MACE-MPA-0 (machine-learned potential) gives hexagonal Ru₆Ge₂Si [P6̄] a single-crystal elastic constant C44 of 104.9 GPa, a Poisson's ratio (Hill) of 0.355, a polycrystalline P-wave velocity of 5.609 km/s, an aggregate shear-wave velocity V_S of 2.659 km/s and a Debye temperature (elastic) of 366.5 K. vdW-DF3-opt2 predicts that GaAl2P3 [Imm2] (at 4 GPa) has a calculated minimum direct energy gap of 1.812 eV. r²SCAN gives trigonal BeHg₂STe₂ [P3m1] a cell volume per atom of 28.2 Å³/atom. Experimentally, Zr (Im-3m) has a volume of 23.72 Å³/atom (diffraction). EAM (force field) gives face-centered cubic zirconium a cell volume per atom of 23.3 Å³/atom. PBEsol gives trigonal Ca₃SeTe₂ [P3̄m1] a cell volume per atom of 29.1 Å³/atom. SOGGA predicts that tetragonal CaMgZn₂Al [I4̄m2] (biaxially strained by +1.5% in the (001) plane) has a cell volume per atom of 20.5 Å³/atom. AM05 gives orthorhombic ZrTi₃N₄O₂ [Amm2] (remark: doubtful) an ε_∞ (isotropic average) of 8.714 and a long-wavelength refractive index n_∞ averaged over polarisation directions of 2.952. r²SCAN predicts that Li7O2Cl3 [I4/mmm] has a calculated VBM–CBM gap of 5.79 eV. TM gives L10 NiPd a cell volume per atom of 12.7 Å³/atom. HSE06 predicts that cubic MgYCo₄ [F4̄3m] (remark: doubtful) has a ΔH_f of -0.17 eV atom⁻¹. r²SCAN predicts that tetragonal LaW₂Si₂C [P4/mmm] has a DOS near E_F (about ±0.4 eV) of 0.394 states/eV per atom. HSE06+D3 predicts that trigonal TiW₂O₈ [P3̄m1] (lattice parameters set to HfW₂O₈ values) has a mean nearest-neighbour distance of 1.788 Å and a mean bond length between the Ti site and its 6 nearest neighbours of 1.965 Å. r2SCAN-L predicts that tetragonal Sc₄Zr₂ZnGaC₂ [I4/mmm] has a cell volume per atom of 17.9 Å³/atom. r²SCAN gives orthorhombic TiMo₃B₄ [Pmm2] an electron-phonon coupling parameter of 0.449 and an electron MFP at 300 K of 6.995 nm. PBEsol predicts that orthorhombic HgZn₂SeTe₂ [Imm2] (uniaxially strained by -0.5% along [010]) has a lowest Γ-point phonon frequency excluding acoustic modes (imaginary reported as negative) of 28.69 cm-1. PBEsol gives monoclinic BiTeS [C2/m] a ΔH_f of -0.22 eV atom⁻¹.